rhombohedral BaCO3 [#160], -0.5% isotropic strain within the (0001) plane by MACE-MPA-0+D3(BJ) (machine-learned potential) => mean atomic volume 15.5 A^3/atom [observed: unstrained BaCO3 (Pnma): volume 15.23 Å³/atom (298 K, diffraction)]
tetragonal SrCa2LaNi [#123] by SevenNet-l3i5 (machine-learned potential) => mean atomic volume 36.5 A^3/atom